Calculated properties

r²SCAN run on beta-BiFeO3 (No. 62), at 6 GPa (remark: not the ground state) finished: average volume per atom = 11.7 A^3/atom [measured: BiFeO3 (R3c) at ambient pressure: volume = 12.46 Å³/atom (298 K, diffraction)]
r²SCAN run on epsilon-TiO finished: DOS within ~0.2 eV of E_F = 0.111 states/eV per atom, isotropic shear modulus μ (Hill approximation) = 142.7 GPa, modulus of elasticity (Hill average) = 355.3 GPa, single-crystal elastic constant C11 = 409.9 GPa, single-crystal elastic constant C12 = 139.8 GPa, single-crystal elastic constant C13 = 143.3 GPa
PET-OMAD-S (machine-learned potential) run on ZnGeSb2 (No. 160) finished: E_form = 0.06 eV/atom
MACE-MPA-0 (machine-learned potential) run on Pb6STe5 (No. 12) finished: isotropic shear modulus μ (Hill approximation) = 20.84 GPa, modulus of elasticity (Hill average) = 53.05 GPa, VRH Poisson's ratio = 0.273, speed of sound (longitudinal, polycrystalline) = 2.926 km/s, S-wave velocity of the polycrystalline material = 1.636 km/s, Θ_D (elastic) = 167.3 K
r2SCAN+SOC run on Au8Zn2Ga (C2/m) finished: DOS within ~0.4 eV of E_F = 0.275 states/eV per atom
DFT-LDA run on HgI (No. 186), at 0.5 GPa (remark: doubtful) finished: DOS within ~0.2 eV of E_F = 0.415 states/eV per atom, ⟨v_F⟩ = 3.573 10⁵ m/s
MEAM (force field) run on Fe4CoNi15 (No. 123) finished: single-crystal elastic constant C44 = 111.8 GPa, VRH Poisson's ratio = 0.285, speed of sound (longitudinal, polycrystalline) = 6.004 km/s, S-wave velocity of the polycrystalline material = 3.292 km/s, Θ_D (elastic) = 488.7 K
HSE run on Ni4Au2CuAgPb8 (No. 12), at 2 GPa finished: DOS within ~0.4 eV of E_F = 0.422 states/eV per atom
TM run on Os3Al (Fm-3m) finished: DOS within ~0.2 eV of E_F = 1.023 states/eV per atom, ⟨v_F⟩ = 2.622 10⁵ m/s
HSE run on zeta-FeZn13, biaxial ε_∥ = +2.4%, (001) plane finished: DOS within ~0.4 eV of E_F = 0.214 states/eV per atom
PET-OMat-S (machine-learned potential) run on Zn2SbV3O8 (No. 166) (remark: not the ground state) finished: isotropic shear modulus μ (Hill approximation) = 57.40 GPa, modulus of elasticity (Hill average) = 151.4 GPa, single-crystal elastic constant C11 = 210.1 GPa, single-crystal elastic constant C12 = 106.7 GPa, single-crystal elastic constant C13 = 95.00 GPa, single-crystal elastic constant C33 = 241.7 GPa
r²SCAN run on Mg5ZrTa3 (No. 5) finished: calculated energy band gap = 0.00 eV
PET-OMat-S (machine-learned potential) run on TaMoCo5Pt (P1) finished: S-wave velocity of the polycrystalline material = 3.047 km/s, Θ_D (elastic) = 436.1 K
GGA-PBEsol run on Mo6AgSe8 Chevrel phase finished: average volume per atom = 19.7 A^3/atom
GGA-PBEsol run on Hg3SeTe2 (No. 119) finished: minimum optical phonon frequency ω_min at the Γ point (imaginary modes negative) = 17.81 1/cm
MS2 run on Li2MnSiSe4 (I-42m), +1.5% biaxial strain in the (001) plane finished: total magnetic moment per atom = 0.62 μB/atom